According to PET-OMat-S (machine-learned potential), Ru3Zn in P-6m2 (+1% biaxial strain in the (10-10) plane) has a volume per atom of 14 Å³ per atom.

According to OFR2, PdAl3 in P21/m has a volume per atom of 15 Å³ per atom.

Experimentally, InNbO6Sr2 (P21/c) has a volume of 13.36 Å³/atom (diffraction). According to GGA-PBEsol, cubic InNbO6Sr2 in Fm-3m, #225 has a volume per atom of 14 Å³ per atom.

According to MS0, TiCu2Ga in P63/mmc has a volume per atom of 14 Å³ per atom.

As measured, unstrained Ta2O5 (Pmmm) has a volume of 12.73 Å³/atom (diffraction). At the TM level, orthorhombic Ta2O5 (ditantalum pentoxide) in Pmmn, #59 (-3% (001) biaxial strain) shows a volume per atom of 13 Å³ per atom.

At the SG4 level, MgHgSe2 in R-3m shows a volume per atom of 28 Å³ per atom.

According to r2SCAN+rVV10, half-Heusler FeSbTa has a volume per atom of 17 Å³ per atom.

At the GGA-PBEsol level, monoclinic Ba2CaSnTe4 in P2/m, #10 shows a volume per atom of 36 Å³ per atom.

According to rVV10, trigonal PtSeTe in P-3m1, #164 has a volume per atom of 24 Å³ per atom.

According to WC, tetragonal Ba3Zn in P4/mmm, #123 has a volume per atom of 40 Å³ per atom.

At the PET-OMat-S (machine-learned potential) level, orthorhombic Mn3V2 in Fmmm, #69 shows a volume per atom of 12 Å³ per atom.

According to LDA, ZnSiN2 in I-42d (at 2.5 GPa) has a volume per atom of 10 Å³ per atom.